Computed values

We ran DFT-PBEsol on Co2Rh2Ru3 [C2/m] and found that its V/N is 12.6 Å³ per atom.
We ran DFT (LDA) on HfZrSiP [P-6m2] and found that its V/N is 18.1 Å³ per atom.
We ran PET-OMAD-S (machine-learned potential) on Zn2CdMgS4 [R3m] (under biaxial strain of -0.75% in the (0001) plane) and found that its V/N is 21.2 Å³ per atom.
We ran PET-OMat-S (machine-learned potential) on FeUAs2 [P4/nmm] (ε_[100] = +2%, uniaxial) and found that its V/N is 17.6 Å³ per atom.
When CsCl-type AlPd (ε_[111] = -1%, uniaxial) is calculated with DFT-PBEsol, the V/N is 14.1 Å³ per atom.
We ran MACE-MPA-0 (machine-learned potential) on Co5Cr [Amm2] and found that its V/N is 10.8 Å³ per atom.
When C5H10CdN4O4S2 [P2_12_12_1] (at 2 GPa) is calculated with r2SCAN+D3(BJ), the V/N is 10.0 Å³ per atom.
In experiments on unstrained Mg2PN3 (Cmc21), the volume is 10.87 Å³/atom (diffraction). We ran N12 on wurtzite-derived Mg2PN3 (ε_[001] = +1.5%, uniaxial) and found that its V/N is 10.6 Å³ per atom.
We ran DFT-PBEsol on Pu4SeS3 [Pm-3m] (+2.4% biaxial strain in the (001) plane) and found that its V/N is 22.7 Å³ per atom.
When Ge2Bi2Te5 [P1] (P1 ordered phase, 61% dissimilar pairs) is calculated with DFT-PBEsol, the V/N is 31.1 Å³ per atom.
We ran DFT-PBEsol on MoReVNbB4 [Amm2] (under biaxial strain of +0.5% in the (100) plane) and found that its V/N is 10.1 Å³ per atom.
We ran DFT (LDA) on NiAs-type BaO [P63/mmc] and found that its V/N is 19.5 Å³ per atom.